Calculated properties

Compound, Symmetry, System, expt., Functional, Result
trigonal TiCo2As2, P-3m1, +0.5% uniaxial strain along [1-100], -, r2SCAN, unit-cell parameter a 3.790 angstrom; c 5.859 angstrom; density 7.218 g/cm³; average distance from each atom to its closest neighbor 2.337 angstrom; minimum distance from Ti to its nearest neighbors 2.638 angstrom; longest Ti bond length in the first coordination shell 2.645 angstrom
orthorhombic Li2HgSiSe4, Fmm2, -, -, HSE06, unit-cell parameter a 8.140 angstrom; b lattice parameter 8.143 angstrom; c 11.58 angstrom; density 4.832 g/cm³; average distance from each atom to its closest neighbor 2.393 angstrom
B11 TiAg, -, -1.6% uniaxial strain along [110], unstrained TiAg (P4/nmm): a = 2.903 Å, r2SCAN, unit-cell parameter a 2.888 angstrom; c 8.194 angstrom; density 7.572 g/cm³; average distance from each atom to its closest neighbor 2.828 angstrom; minimum distance from Ti to its nearest neighbors 2.769 angstrom; longest Ti bond length in the first coordination shell 2.950 angstrom
monoclinic C4H12Cl2PtS2, P21/c, at 1 GPa, "C4H12Cl2PtS2 (P21/c): a = 8.486 Å (295 K, synchrotron powder diffraction, on the paper's own axes)", HSE06+D3, unit-cell parameter a 8.158 angstrom; b lattice parameter 5.838 angstrom; c 10.98 angstrom; density 2.846 g/cm³; average distance from each atom to its closest neighbor 1.326 angstrom; minimum distance from C to its nearest neighbors 1.086 angstrom
tetragonal K2InH5, P4/mmm, -, -, PBEsol, unit-cell parameter a 5.945 angstrom; c 3.891 angstrom; density 2.392 g/cm³; average distance from each atom to its closest neighbor 2.165 angstrom
triclinic C8H7ClO2Ru, P-1, -, -, r²SCAN+D3(BJ), unit-cell parameter a 6.751 angstrom; b lattice parameter 7.574 angstrom; c 9.407 angstrom; density 2.059 g/cm³; average distance from each atom to its closest neighbor 1.225 angstrom; minimum distance from Ru to its nearest neighbors 1.858 angstrom
Zr2PtS6, P-31m, +2% biaxial strain in the (0001) plane, -, HSE06+D3, unit-cell parameter a 6.279 angstrom; c 6.007 angstrom; density 4.614 g/cm³; average distance from each atom to its closest neighbor 2.449 angstrom; minimum distance from Pt to its nearest neighbors 2.415 angstrom; longest Pt bond length in the first coordination shell 2.415 angstrom
monoclinic C18H12N2O2, C2, at 4 GPa, -, r²SCAN+D3(BJ), unit-cell parameter a 14.28 angstrom; c 4.954 angstrom; density 1.723 g/cm³; average distance from each atom to its closest neighbor 1.159 angstrom; minimum distance from C to its nearest neighbors 1.074 angstrom; longest C bond length in the first coordination shell 1.449 angstrom
hexagonal CaTl2Bi2, P63/mmc, -, -, PBEsol, unit-cell parameter a 4.716 angstrom; c 18.41 angstrom; density 8.116 g/cm³; average distance from each atom to its closest neighbor 3.046 angstrom; minimum distance from Bi to any other atom 3.043 angstrom
HfTaTi2O8, C2/m, +1.5% biaxial strain in the (001) plane, -, r2SCAN, unit-cell parameter a 9.558 angstrom; b lattice parameter 6.264 angstrom; c 4.616 angstrom; density 7.008 g/cm³; average distance from each atom to its closest neighbor 2.003 angstrom; minimum distance from O to its nearest neighbors 1.993 angstrom
trigonal ordered Hf0.25Zr0.75P, P3m1, -, -, r2SCAN, unit-cell parameter a 3.697 angstrom; c 12.50 angstrom; density 6.465 g/cm³; average distance from each atom to its closest neighbor 2.609 angstrom
hexagonal MnPdP, P-62m, spins parallel, -, PBEsol, unit-cell parameter a 6.230 angstrom; c 3.539 angstrom; density 8.054 g/cm³; average distance from each atom to its closest neighbor 2.368 angstrom
monoclinic Cd2Al2SiGeO8F2, C2, -1.6% uniaxial strain along [010], -, HSE06, unit-cell parameter a 6.479 angstrom; b lattice parameter 8.461 angstrom; c 7.081 angstrom; density 5.181 g/cm³; average distance from each atom to its closest neighbor 1.804 angstrom; minimum distance from Al to its nearest neighbors 1.839 angstrom
hexagonal TaWS4, P-6m2, -, -, r²SCAN+D3(BJ), unit-cell parameter a 3.246 angstrom; c 12.29 angstrom; density 7.304 g/cm³; average distance from each atom to its closest neighbor 2.435 angstrom
MnSbS2Br, C2/m, -1% biaxial strain in the (001) plane, "MnSbS2Br (C2/m): a = 12.669, b = 3.851, c = 9.585 Å (diffraction, on the paper's own axes)", r2SCAN, unit-cell parameter a 12.59 angstrom; b lattice parameter 3.808 angstrom; c 9.707 angstrom; density 4.578 g/cm³; average distance from each atom to its closest neighbor 2.549 angstrom; minimum distance from Sb to its nearest neighbors 2.488 angstrom
Rb2In2As2O, C2/m, -, -, HSE06, unit-cell parameter a 13.06 angstrom; b lattice parameter 4.299 angstrom; c 8.149 angstrom; density 4.794 g/cm³; average distance from each atom to its closest neighbor 2.546 angstrom; conventional unit-cell parameter β 121.0 deg
orthorhombic CH2ClI, Pna21, -, "a = 7.967, b = 4.87, c = 21.351 Å (180 K, diffraction, on the paper's own axes)", r²SCAN+D3(BJ), unit-cell parameter a 8.005 angstrom; b lattice parameter 4.648 angstrom; c 21.27 angstrom; density 2.961 g/cm³; average distance from each atom to its closest neighbor 1.435 angstrom; minimum distance from Cl to its nearest neighbors 1.768 angstrom
orthorhombic CaEuFe4Si4, Cmmm, -1% biaxial strain in the (010) plane, -, PBEsol, unit-cell parameter a 5.474 angstrom; b lattice parameter 9.914 angstrom; c 5.470 angstrom; density 5.905 g/cm³; average distance from each atom to its closest neighbor 2.411 angstrom; minimum distance from Fe to its nearest neighbors 2.256 angstrom
K2N2Cl, C2/m, +2.25% uniaxial strain along [100], -, r2SCAN, unit-cell parameter a 7.656 angstrom; b lattice parameter 4.190 angstrom; c 7.958 angstrom; density 1.993 g/cm³; average distance from each atom to its closest neighbor 2.192 angstrom; minimum distance from K to its nearest neighbors 2.758 angstrom
VFe2Ni3, P4/mmm, +0.8% biaxial strain in the (001) plane, -, PBEsol, unit-cell parameter a 2.493 angstrom; c 10.67 angstrom; density 8.484 g/cm³; average distance from each atom to its closest neighbor 2.486 angstrom; minimum distance from Ni to its nearest neighbors 2.482 angstrom; longest Ni bond length in the first coordination shell 2.541 angstrom
trigonal Mo2Re2S3Te5, P3m1, at 1 GPa, -, r²SCAN+rVV10, unit-cell parameter a 3.406 angstrom; c 26.27 angstrom; density 8.169 g/cm³; average distance from each atom to its closest neighbor 2.580 angstrom; minimum distance from Te to its nearest neighbors 2.679 angstrom; longest Te bond length in the first coordination shell 2.712 angstrom
rhombohedral Co2AuSn4, R-3m, at 2.5 GPa, -, r2SCAN, unit-cell parameter a 4.128 angstrom; c 26.95 angstrom; density 9.893 g/cm³; average distance from each atom to its closest neighbor 2.600 angstrom
trigonal CsKTeSe, P3m1, -, -, HSE06, unit-cell parameter a 5.585 angstrom; c 6.697 angstrom; density 3.475 g/cm³; average distance from each atom to its closest neighbor 3.090 angstrom; minimum distance from Te to its nearest neighbors 2.587 angstrom; longest Te bond length in the first coordination shell 2.587 angstrom
monoclinic W4BC, P2/c, +1.5% biaxial strain in the (100) plane, -, r2SCAN, unit-cell parameter a 4.663 angstrom; b lattice parameter 6.214 angstrom; c 5.374 angstrom; density 16.17 g/cm³; average distance from each atom to its closest neighbor 2.135 angstrom; minimum distance from W to its nearest neighbors 2.117 angstrom
orthorhombic tantalum(V) nitride, -, -3% uniaxial strain along [001], "Ta3N5 (Cmcm): a = 3.893, b = 10.264, c = 10.264 Å (diffraction, on the paper's own axes); unstrained Ta3N5 (Cmcm): density 9.85 g/cm³", r2SCAN, unit-cell parameter a 3.918 angstrom; b lattice parameter 10.33 angstrom; c 10.00 angstrom; density 10.06 g/cm³; average distance from each atom to its closest neighbor 1.998 angstrom; minimum distance from N to its nearest neighbors 1.948 angstrom
SnSi7C2Ge6, R3m, -, -, r2SCAN, unit-cell parameter a 3.785 angstrom; c 74.36 angstrom; density 4.186 g/cm³; average distance from each atom to its closest neighbor 2.225 angstrom; minimum distance from Ge to its nearest neighbors 2.344 angstrom; longest Ge bond length in the first coordination shell 2.642 angstrom
hexagonal ordered Mg0.875Zn0.125, P-6m2, +0.5% uniaxial strain along [1-100], -, PBEsol, unit-cell parameter a 6.248 angstrom; c 5.020 angstrom; density 2.312 g/cm³; average distance from each atom to its closest neighbor 3.068 angstrom; minimum distance from Mg to its nearest neighbors 3.042 angstrom; longest Mg bond length in the first coordination shell 3.196 angstrom
Sn6S5, C2/m, -, -, r2SCAN, unit-cell parameter a 7.063 angstrom; b lattice parameter 12.85 angstrom; c 6.586 angstrom; density 5.243 g/cm³; average distance from each atom to its closest neighbor 2.663 angstrom; conventional unit-cell parameter β 112.4 deg
Zr2InN MAX phase, -, -1.6% biaxial strain in the (0001) plane, "unstrained Zr2InN (MAX phase, P63/mmc): a = 3.27, c = 14.83 Å; unstrained Zr2InN (hexagonal, P63/mmc): density 7.53 g/cm³ (X-ray density)", r2SCAN, unit-cell parameter a 3.240 angstrom; c 15.09 angstrom; density 7.535 g/cm³; average distance from each atom to its closest neighbor 2.477 angstrom; minimum distance from N to its nearest neighbors 2.261 angstrom; longest N bond length in the first coordination shell 2.261 angstrom
akermanite dicalcium magnesium disilicate, -, -, "a = 7.835, c = 5.01 Å (akermanite, single crystal, X-ray diffraction), density 2.94 g/cm³ (akermanite, mineral specific gravity)", r2SCAN, unit-cell parameter a 7.828 angstrom; c 4.989 angstrom; density 2.961 g/cm³; average distance from each atom to its closest neighbor 1.775 angstrom
triclinic C18H18Br2N2O2, P-1, at 2 GPa, "C18H18Br2N2O2 (P-1): a = 4.946, b = 8.66, c = 10.729 Å (single crystal, 296 K, single-crystal X-ray diffraction, on the paper's own axes)", r²SCAN+D3(BJ), unit-cell parameter a 4.858 angstrom; b lattice parameter 8.168 angstrom; c 9.825 angstrom; density 2.003 g/cm³; average distance from each atom to its closest neighbor 1.160 angstrom; minimum distance from Br to its nearest neighbors 1.896 angstrom
orthorhombic Nb5Co, Cmmm, -, -, r2SCAN, unit-cell parameter a 4.575 angstrom; b lattice parameter 13.41 angstrom; c 3.258 angstrom; density 8.696 g/cm³; average distance from each atom to its closest neighbor 2.713 angstrom